| compound | space group | case | method | remark | result | experimental value |
|---|---|---|---|---|---|---|
| ZnNi5 | P-62m | - | r²SCAN | - | mean atomic volume 10.8 Å³/atom | - |
| Ni5Sn | Cmmm | - | LDA | doubtful: it includes the strain energy of another functional's geometry | formation enthalpy -0.08 eV/atom | - |
| Pb3SSeTe | Imm2 | - | r²SCAN | doubtful | electron effective mass m* 0.16 m₀ | - |
| Pt4Cd3Al | I4/mmm | - | HSE06 | - | mean atomic volume 16.4 Å³/atom | - |
| CsKNaAs | P-3m1 | on the lattice of CsKNaP | PBEsol | - | B0 16 GPa | - |
| Nb6WSi | Pm-3 | - | HSE06 | - | ν (Hill average) 0.318; vL (polycrystal) 5.770 km/s; transverse elastic wave velocity in the polycrystal 2.983 km/s; ΘD (elastic) 386.8 K | - |
| ScGeIO6 | P312 | - | MS-B86bl | doubtful: the cell's symmetry or starting geometry may have kept it from a lower structure | formation enthalpy -1.18 eV/atom | - |
| Ta2Mn3Al | P4/mmm | - | PBEsol | - | N(E) within ~0.2 eV of EF 0.910 states/eV per atom; DOS spin polarization near EF -77.22 %; maximum local spin moment 0.876 μ_B | - |
| MgZn5SeTe5 | P3m1 | - | r²SCAN | - | mean atomic volume 28.2 Å³/atom | - |
| InBSb2 | R3m | - | PBEsol | - | N(E) within ~0.2 eV of EF 0.230 states/eV per atom; mean magnitude of the group velocity on the Fermi surface 4.695 10⁵ m/s | - |
| Ti2PdNiSi4 | Pm | - | r²SCAN | - | formation enthalpy -0.44 eV/atom | - |
| Co6AgCu | C2/m | - | SevenNet-0 (machine-learned potential) | - | formation enthalpy 0.25 eV/atom | - |
| CsCl-type TiIr | - | - | r²SCAN | - | mean atomic volume 15.0 Å³/atom | TiIr (P4/mmm): volume 14.74 Å³/atom (diffraction) |
| Mg2LaTaO6 | R-3 | under 5 GPa | AM05 | - | calculated bandgap energy 4.31 eV | - |
| MnCo5Tl6 | Cmmm | +1% biaxial strain parallel to (001) | PBEsol | - | unit-cell edge length a 4.497 angstrom; unit cell dimension b 13.75 angstrom; c 6.331 angstrom; density ρ 13.37 g/cm³; average nearest-neighbour interatomic distance 2.718 angstrom; smallest first-neighbour distance of cobalt 2.670 angstrom | - |
| Hf3NbO8 | Cmmm | uniaxial strain ε = +2% along [001] | r²SCAN | - | longest Nb bond length in the first coordination shell 2.186 angstrom; strain averaged over the two transverse directions -0.712 % | - |